Calculated properties

* triclinic Sr₄ZrN₄ (P-1), temperature: 600, bands: hse06, doping: 19: Boltzmann transport with scattering in proportion to the density of states (r²SCAN's bands fitted to HSE06's, with spin-orbit coupling) thermopower at n = 10¹⁹ cm⁻³ and T = 600 K with a scattering rate proportional to the density of states -217 μV K⁻¹, thermopower at 600 K for 10¹⁹ cm⁻³ hole doping with a scattering rate proportional to the density of states 433 μV K⁻¹
* cubic Ca₃PbSe₄(110) (Pm-3m): r²SCAN+rVV10 surface energy 0.69 J m-2
* Ti3CoN (Cmcm): r²SCAN (remark: the magnetic order is undecided) largest atomic magnetic moment 0.82 Bohr magnetons, saturation magnetic polarisation Js 0.00 T, magnitude of the spin polarization at the Fermi level 0.00 %, energy of the lowest non-ferromagnetic order relative to the ferromagnetic state -3 meV per magnetic atom
* monoclinic Li₂ZrO₃ (C2/c): PBE0 εs 36.1 [lab value: static permittivity = 14.1 (powder, microwave dielectric measurement)]
* trigonal CsBiMnCl₆(10-11) (P312): r²SCAN+U+rVV10 surface energy 0.20 J m-2
* tetragonal TaMo₂B₂ (P4/mbm): r²SCAN, from the Fermi surface mean intraband plasma frequency 5.04 eV
* orthorhombic Sr₃Fe₂O₅ (Immm): HSE06, on the structure from r²SCAN+U, of the electrons alone, at long wavelengths double refraction 0.213, refractive index 2.094
* tetragonal HgBeSe₂ (I-42d): the Bethe-Salpeter equation for an X-ray absorption spectrum (on r²SCAN's bands) X-ray absorption cross section at the first maximum of the beryllium K edge from the Bethe–Salpeter equation 8.80 Mb
* GaSiO3 (I41/a): r²SCANh εs 6.3
* orthorhombic Sr₂CuGeSi₂(111) (Fmmm): r²SCAN work function 3.04 eV
* Bi2SbTe3 (P-3m1): r²SCAN+rVV10 shear modulus 20 GPa, E 50 GPa
* rhombohedral Ni₃TeSe (R3): r²SCAN+rVV10 shear modulus 50 GPa, E 130 GPa
* monoclinic Na₃Mg₂SbS₆ (C2/m), gap: HSE06, wavelength: 225, thickness: 500: an independent-particle absorption spectrum (r²SCAN, shifted to HSE06's gap) theoretical optical absorption edge minus bandgap 0.24 eV, 225 nm refractive index 3.44, birefringence value (Δn) at λ = 225 nm 0.182
* rhombohedral CsErTe₂ (R-3m): HSE06 (remark: 4f levels left out) theoretical electronic band gap 1.91 eV
* CaMg4Au2 (P42/mnm), (221) surface: r²SCAN surface energy 0.83 J m-2
* orthorhombic SrAu₂SiSe₄ (I222): r²SCAN+rVV10 crystallographic density Dx 6.62 g/cm^3, energy of cohesion 3.92 eV atom⁻¹
* hexagonal Y₃Ir₂In₃ (P-62m): r²SCAN, from the optical spectrum intraband plasma frequency 3.88 eV
* FeCo4 (I4/m), (210) surface: r²SCAN work function 4.60 eV
* orthorhombic SmZnSb₂ (C222₁): r²SCAN mean atomic volume 26.1 Å^3/atom
* NbI2Cl2 (Immm), temperature: 300: HSE06+D3 phonon thermal conductivity in the direction of highest conductivity at 300 K from HSE06 Boltzmann transport calculations 4.37 W m-1 K-1, Tr(κL)/3 of the isotope-pure crystal at 300 K from the phonon Boltzmann equation with HSE06 2.21 W m-1 K-1, τ_4ph⁻¹/τ_tot⁻¹ for heat-carrying phonons at T = 300 K (HSE06, Boltzmann equation) 17.9 %, phonon mean-free-path at a normalised accumulated thermal conductivity of 0.5 at 300 K (Peierls–Boltzmann equation, HSE06) 27.1 nm, HSE06 lattice thermal conductivity in the a direction at 300 K from the phonon BTE 4.37 W m-1 K-1, HSE06-BTE κl ∥ b at 300 K 1.20 W m-1 K-1
* orthorhombic LaCrOS₂ (Pnma): an independent-particle absorption spectrum (r²SCAN, shifted to HSE06's gap) long-wavelength birefringence in the independent-particle approximation 0.262, spread of the absorption onset energy E_onset between polarisations 0.15 eV, index of refraction n(λ → ∞) at the independent-particle level 2.68, high-frequency dielectric constant ε∞ in the independent-particle approximation 7.20, photovoltaic efficiency limit for an absorber thickness of 50 nm 7.2 %, theoretical optical absorption edge minus bandgap 0.48 eV
* CuVSbO6 (Pc), temperature: 300: Boltzmann equation in PET-OMat, on a structure that the potential relaxed and DFT didn't avg. phonon linewidth/frequency (300 K, BTE, ML potential) 2.99 %, MLIP-BTE fraction of phonon thermal conductivity arising from intermode tunneling at 300 K 14.93 %, relative weight of the four-phonon channel in the scattering of phonons that carry heat, from MLIP-based Boltzmann transport at 300 K 7.2 %, κ-weighted median phonon MFP (MLIP, BTE, 300 K) 21.3 nm
* tetragonal Hf₂CuSi₂(201) (P4/mbm): r²SCAN surface energy 1.72 J m-2
* tetragonal Pd₆GaAl (P4/mmm): r²SCAN net spin moment 0.00 μB per atom